First-principles data

crystal & space group & measured & functional & volume [Å³ per atom] \\
\hline
GaH$_{3}$ & Fd-3m & - & PET-OMat-S (machine-learned potential) & 12.7 \\
VNbC$_{2}$ & P-6m2 & - & PBEsol & 9.9 \\
CsRb$_{3}$PbCl$_{6}$ & R-3c & - & PBE & 36.6 \\
Lu$_{4}$Ag$_{2}$LiCuS$_{8}$ & Cm & - & RPBE & 22.7 \\
Mg$_{6}$S$_{2}$Se$_{3}$Te & Pm & - & PBEsol & 25.9 \\
RuCoNi & P3m1 & - & PBEsol & 11.5 \\
ordered PbSe$_{0.5}$S$_{0.5}$ & P4/mmm & - & PBEsol & 27.1 \\
γ-CuBr & - & volume = 23.03 Å³/atom (diffraction) & GFN1-xTB (tight binding) & 24.5 \\
LaSO & Cmce & volume = 19.43 Å³/atom (diffraction) & SevenNet-0 (machine-learned potential) & 19.6 \\
ordered Sr$_{0.625}$Ca$_{0.375}$ & I4/mmm & - & PBE & 49.9 \\
CdSb & Pbca & volume = 28.46 Å³/atom (diffraction) & MACE-MPA-0 (machine-learned potential) & 30.3 \\
CoAu & P4/mmm & - & PET-OMat-S (machine-learned potential) & 14.6 \\
CaMg$_{2}$Sb$_{2}$ & P-3m1 & volume = 28.51 Å³/atom (diffraction) & PET-MAD-S 1.6 (machine-learned potential) & 28.4 \\
Hf3SeS5 & P31m & - & rev-vdW-DF2 & 22.1 \\
ordered Sc$_{0.6}$Al$_{0.4}$N & I4/mmm & - & PET-OMAD-S (machine-learned potential) & 10.2 \\
AgAlTe$_{2}$ & R-3m & AgAlTe2 (I-42d): volume = 29.31 Å³/atom (diffraction) & PBE & 25.0 \\